DFT results

C6H11NO5 (P1), ε_[010] = +0.5%, uniaxial / rVV10 / atomic volume 8.1 Å³ per atom; vs lab value: unstrained C6H11NO5 (P1): volume 8.15 Å³/atom (150 K, diffraction)
CuNbO3 (C2/m), ε_[100] = +4.5%, uniaxial / HSE06 / distance from O to its farthest first-shell neighbor 2.068 Å / average strain perpendicular to the loading direction -1.006 %
AgAlLiSc (F-43m) / r2SCAN / Poisson's ratio (Voigt–Reuss–Hill average) 0.227 / isotropic aggregate VP 5.768 km s⁻¹ / aggregate shear-wave velocity VS 3.428 km s⁻¹ / elastic Debye temperature θD 441.0 K
RuAgCu2 (P2/m) / LDA / formation energy from the elements 0.37 eV atom⁻¹